Calculated properties

crystal; symmetry; case; method; result; measured
BiSbSeTe2; R3m; sheet, 3 layers; rev-vdW-DF2; "mean distance to the nearest neighbour 3.002 Å; height between the outermost atoms 27.22 Å; mean spacing of the layers 9.935 Å"; -
Ir3Ru3V2; P-6m2, #187; Cu_Ir, on 1 of 9 sublattice sites; HSE; substitution energy 1.3 eV; -
Pd2Pt9Sb; P4/mmm, #123; -; r²SCAN+D3(BJ)-ATM+SOC; density of states within about 0.4 eV of the Fermi level 1.056 states/eV per atom; -
Au5InSb2; P21/m, #11; -; r²SCAN; density of states within about 0.4 eV of the Fermi level 0.342 states/eV per atom; -
In4CdSb4S; R3m, #160; (11-20) surface plane, 6.8-Å-thick slab; r²SCAN; ionization energy 5.0 eV; -
Sn5Se6; C2/m, #12; -; r²SCAN; density of states within about 0.4 eV of the Fermi level 0.382 states/eV per atom; -
β-strontium carbodiimide; R-3m, #166; -; HSE; volume 17 Å³/atom; volume 17.12 Å³/atom (293 K, diffraction)
Ga7InN7As; Pm, #6; neutral V_N (site 5 of 7), supercell of 32 atoms; r²SCAN; "mean outward shift of the defect site's first shell of neighbours -0.092 Å; largest shift of a host atom 0.274 Å"; -